Simulation summary

trigonal NaAgPdCl6 (P312) was studied in r²SCAN, where its electron density-of-states effective mass equals 1.559 m_0, its minimum directional electron effective mass equals 1.07 m_0, its heaviest principal electron mass equals 1.099 m_0, its CB to CB+1 separation ΔE at the CBM k-point equals 0.39 eV, its DOS effective mass m_d* for holes equals 1.499 m_0 and its m_h* along the lightest direction equals 0.942 m_0.
Within r2SCAN+rVV10, trigonal Ge7Si5 (P31m) is found to have an electron density-of-states effective mass of 0.41 m_0, a minimum directional electron effective mass of 0.23 m_0, a heaviest principal electron mass of 0.29 m_0, a CB to CB+1 separation ΔE at the CBM k-point of 0.32 eV, a DOS effective mass m_d* for holes of 0.56 m_0 and a m_h* along the lightest direction of 0.30 m_0.
hexagonal MgTe (P63/mmc) was studied in r2SCAN+rVV10, where its electron density-of-states effective mass equals 0.31 m_0, its minimum directional electron effective mass equals 0.25 m_0, its heaviest principal electron mass equals 0.51 m_0, its CB to CB+1 separation ΔE at the CBM k-point equals 1.21 eV, its DOS effective mass m_d* for holes equals 0.41 m_0 and its m_h* along the lightest direction equals 0.19 m_0.
Within r²SCAN, MgIn2Si2O8 (P21/c) is found to have an electron density-of-states effective mass of 0.39 m_0, a minimum directional electron effective mass of 0.37 m_0, a heaviest principal electron mass of 0.45 m_0, a CB to CB+1 separation ΔE at the CBM k-point of 1.79 eV, a DOS effective mass m_d* for holes of 16.75 m_0 and a m_h* along the lightest direction of 2.98 m_0.
Within r2SCAN+rVV10, gamma-CuCl is found to have an electron density-of-states effective mass of 0.28 m_0, a minimum directional electron effective mass of 0.29 m_0, a heaviest principal electron mass of 0.29 m_0, a DOS effective mass m_d* for holes of 4.41 m_0, a m_h* along the lightest direction of 1.67 m_0 and a largest principal effective mass of holes of 1.67 m_0. Measurements on it find an electron mass of 0.4 m_e (cubic (Td), single crystal) and a hole mass of 2 m_e (experimental value from a literature table).